{"compound": "ordered MgS0.5Te0.5", "space_group": "P-4m2, tetragonal", "method": "DFT (PBEsol)", "bulk modulus [GPa]": 45}
{"compound": "ZrIr3", "space_group": "P63/mmc", "method": "r2SCAN meta-GGA", "density of states within about 0.2 eV of the Fermi level [states/eV per atom]": 0.586}
{"compound": "L12 Pt3Cd", "method": "DFT (PBE)", "volume [Å³ per atom]": 16.5}
{"compound": "B2AsN", "space_group": "P-4m2", "method": "r2SCAN meta-GGA", "volume [Å³ per atom]": 9.6}
{"compound": "NaCl-type sodium bromide", "measured": "band gap = 7.1 eV", "method": "GW (G₀W₀@LDA)", "calculated smallest direct gap [eV]": 6.611}
{"compound": "half-Heusler MgPdSb", "space_group": "F-43m, cubic", "method": "DFT (PBEsol)", "bulk modulus [GPa]": 91}
{"compound": "molybdenum monophosphide (MoP)", "space_group": "P-6m2, hexagonal", "measured": "volume = 14.35 Å³/atom (diffraction)", "method": "PET-OMAD-S (machine-learned potential)", "volume [Å³ per atom]": 14.1}
{"compound": "KInSe2", "space_group": "I4/mcm", "method": "DFT (PBEsol)", "bulk modulus [GPa]": 23}